DFT results

We ran PBEsol on PdCoMn4Mo6 (space group I4/mmm, no. 139) and found that its C33 is 398.0 GPa, its C44 is 107.9 GPa, its VRH Poisson's ratio is 0.332, its vL (polycrystal) is 6.353 km s⁻¹, its speed of sound (shear waves, polycrystal) is 3.187 km s⁻¹ and its θD^el is 449.5 K. We ran PET-OMat-S (machine-learned potential) on Mo2CrK3O6 (space group C2/m, no. 12) (remark: not the ground state; doubtful: it relaxed to a cell whose proportions differ from the given one's by over 8%) and found that its K0 is 96 GPa. We ran MACE-MPA-0 (machine-learned potential) on Cu4RuTa (space group F-43m, no. 216) (remark: without LO-TO splitting) and found that its top zone-centre optical mode is 318 cm^-1. We ran PBEsol+DMFT on NiIr4Si2 (space group R-3m, no. 166) (+4.5% (0001) biaxial strain) and found that its largest paramagnetic-state d-shell local moment at long times is 0.254 μB, its highest instantaneous on-site magnetic moment of the d electrons is 1.050 μB and its QP mass enhancement is 1.293. When SnGe4SSe4 (space group R3m, no. 160) (uniaxially strained by -3% along [0001]) is calculated with r2SCAN (remark: without LO-TO splitting), the top zone-centre optical mode is 250 cm^-1. In the lab, Al0.75Ga0.25N (alloy, wurtzite, P63mc) shows a band gap of 5.25 eV (film, 300 K, deep-UV photoluminescence). When Al3GaN4 (space group R-3m, no. 166) (-1% (0001) biaxial strain) is calculated with r2SCAN, the calculated minimum direct energy gap is 4.752 eV. When Sc4PSe3 (space group Pm-3m, no. 221) is calculated with PET-OMAD-S (machine-learned potential) (remark: without LO-TO splitting), the top zone-centre optical mode is 294 cm^-1. When GaZn2Ge (space group R3m) is calculated with rev-vdW-DF2, the N(E) within ~0.2 eV of EF is 0.376 states/eV per atom and the ⟨vF⟩ is 10.92 10⁵ m/s. We ran PBEsol on CuNb5 (space group P4/mmm, no. 123) and found that its bulk resistivity × MFP, c direction is 10.85 10⁻¹⁶ Ω m². When BiSb3SSeTe4 (space group Cm) is calculated with mTASK, the CBM effective mass is 0.19 m0. When Ni5Ta (space group F-43m, no. 216) (uniaxially strained by -1.2% along [111]) is calculated with HSEsol, the N(E) within ~0.2 eV of EF is 0.427 states/eV per atom, the strain energy Es is 1.240 meV per atom and the stress along the uniaxial loading direction (positive for tension) is -3.429 GPa. When Cd2Zn4SeS5 (space group P1) (+2% uniaxial strain along [001]) is calculated with HSE06, the calculated minimum direct energy gap is 2.574 eV. We ran SevenNet-0 (machine-learned potential) on GaAlSe5 (space group I-4, no. 82) and found that its average volume per atom is 27 Å³/atom. We ran HSE06 on Al4IrSrSi2 (space group P4/mmm, no. 123) and found that its C33 is 177.4 GPa, its C44 is 65.14 GPa, its VRH Poisson's ratio is 0.253, its vL (polycrystal) is 5.979 km s⁻¹, its speed of sound (shear waves, polycrystal) is 3.441 km s⁻¹ and its θD^el is 430.8 K. When K2Rb2OBr2 (space group I4/mmm, no. 139) is calculated with BLYP+D3, the softest optical mode frequency at q = 0 (negative if unstable) is 46.20 cm^-1. When PdMoZr4 (space group P4/mmm, no. 123) is calculated with MACE-MPA-0 (machine-learned potential), the K0 is 127 GPa.